DFT results

crystal, space group, case, theory, result, experimental value
TaAlO4, Pbcn, [010] axis strained uniaxially by -1%, PBEsol, length of lattice vector a 4.490 angstrom; unit-cell edge length b 11.19 angstrom; lattice parameter c 4.778 angstrom; mass per unit volume 7.526 g/cm^3; avg. NN distance rNN 1.890 angstrom; shortest Ta–neighbor distance in the first coordination shell 1.917 angstrom, "TaAlO4 (Pbcn): a = 4.473, b = 11.308, c = 4.775 Å (diffraction, on the paper's own axes); unstrained TaAlO4 (alumotantite, Pbcn): density = 7.47 g/cm³"
ordered Hf0.5Ti0.5C, R-3m, under biaxial strain of -1.5% in the (0001) plane, r2SCAN, length of lattice vector a 3.134 angstrom; lattice parameter c 15.64 angstrom; mass per unit volume 9.379 g/cm^3; avg. NN distance rNN 2.212 angstrom; shortest Hf–neighbor distance in the first coordination shell 2.266 angstrom; longest Hf bond length in the first coordination shell 2.266 angstrom, -
In3PAs2, Pmm2, -, r2SCAN, length of lattice vector a 4.273 angstrom; unit-cell edge length b 12.82 angstrom; lattice parameter c 6.031 angstrom; mass per unit volume 5.278 g/cm^3; avg. NN distance rNN 2.598 angstrom; shortest P–neighbor distance in the first coordination shell 2.569 angstrom, -
GeSiO4, P21, +1% uniaxial strain along [100], r2SCAN, length of lattice vector a 5.000 angstrom; unit-cell edge length b 8.403 angstrom; lattice parameter c 5.098 angstrom; mass per unit volume 2.928 g/cm^3; avg. NN distance rNN 1.632 angstrom; shortest Ge–neighbor distance in the first coordination shell 1.720 angstrom, -